First-principles data

| crystal | symmetry | lab value | method | remark | result |
|---|---|---|---|---|---|
| thorium oxide sulfide | P4/nmm | optical gap 2.22 eV (at an unstated temperature, by optical absorption, on a single crystal) | revPBE | - | computed lowest direct bandgap 1.21 eV |
| BaMnF4 | Cmc21 | volume 15.93 Å³/atom (245 K, diffraction) | revPBE | - | volume per atom 17 Å^3/atom |
| CeS | Fm-3m | formation enthalpy -459.4 kJ/mol, or -2.381 eV/atom (298 K) | revPBE | - | formation energy per atom -2.0 eV atom⁻¹ |
| SnP$_2$S$_6$ | R3 | - | rev-vdW-DF2 | - | formation energy per atom -0.3 eV atom⁻¹ |
| LuNi | Pnma | - | rVV10 | - | volume per atom 19 Å^3/atom |
| antimonselite (diantimony triselenide) | - | volume 27.09 Å³/atom (diffraction) | optB88-vdW | - | volume per atom 28 Å^3/atom |
| B20 iron monogermanide | P2$_1$3 | - | r2SCAN0 | - | formation energy per atom 0.2 eV atom⁻¹ |
| molybdenum(V) fluoride | C2/m | - | DFT (PBE) | it relaxed far from the starting structure | Mo spin moment 0.44 μ_B |